| Formula | Symmetry | System | Functional | Remark | Result | measured |
|---|---|---|---|---|---|---|
| rhombohedral LuAlO₃ (lutetium aluminum oxide) | #161 | keeping the InAlO₃ lattice | DFT-PBE | without LO-TO splitting | highest-frequency Γ mode without LO–TO splitting 692 1/cm | - |
| rhombohedral CdGeTi₂O₆ | #146 | keeping the MgGeTi₂O₆ lattice | r2SCANh | - | computed E_gap 2.1 eV | - |
| Al3PAsSb | Cm | - | DFT-PBE | doubtful | hole effective mass (harmonic mean over directions) 0.412 mₑ | - |
| β-TaNO | #14 | (010) in-plane biaxial strain of +1.6%, no out-of-plane cell relaxation | HSE06@PBE | - | computed lowest direct bandgap 3.635 eV | unstrained TaNO (P21/c): smallest direct gap 2.67 eV (powder, optical) |
| orthorhombic SiGe | #51 | - | GFN1-xTB (tight binding) | - | cell volume per atom 23 Å3/atom | - |
| CdMnTe2 | Cm | +3% uniaxial strain along [100], other dimensions held | DFT-PBE | - | maximum local spin moment 4.690 μ_B; strain energy per atom 5.483 meV atom⁻¹; σ (uniaxial, tension positive) 1.690 GPa | - |
| Fe7IrMnNi5 | P4mm | - | DFT-PBEsol | doubtful | electronic density of states near the Fermi level (within about 0.4 eV) 0.985 states/eV per atom; spin polarisation in the vicinity of the Fermi level -20.49 %; maximum local spin moment 2.592 μ_B | - |
| monoclinic In₂Ga₃AlP₆ (indium gallium aluminum phosphide) | #8 | - | GFN1-xTB (tight binding) | - | lowest optical phonon frequency at Γ (imaginary shown as negative) 47.64 1/cm | - |